DFT results

O₄SnZr (space group No. 65) by r2SCAN meta-GGA → density 6.06 g/cm³, energy above competing phases 41 meV/atom, cohesive energy 6.15 eV/atom
Ba₂O₅Ta (space group No. 1) by r2SCAN meta-GGA → density 6.82 g/cm³, energy above competing phases 74 meV/atom, cohesive energy 6.27 eV/atom
O₃TiV (space group No. 161) by r²SCAN+U → largest atomic moment 1.96 μB, magnetisation 0.00 T, lead of parallel spins over the best other order -58 meV per magnetic atom
NaInO2 (space group R-3m) by GW (G₀W₀@HSE06) → calculated band gap 4.68 eV; vs measured: band gap 3.9 eV (powder)
Bi₃₆FeRh₁₁ (space group No. 147) by r²SCAN+rVV10 → shear modulus 41 GPa, Young's modulus 105 GPa
ScSe₆Ti₂ (space group No. 12) by r²SCAN+rVV10 → calculated band gap 0.00 eV
NaFeO2 (space group R32) by r2SCAN meta-GGA → volume 16.2 Å³/atom; vs measured: NaFeO2 (Pna21): volume 13.60 Å³/atom (diffraction)
KBe4P3 (space group P4/mmm), (102) surface by r2SCAN meta-GGA → surface energy 0.50 J/m2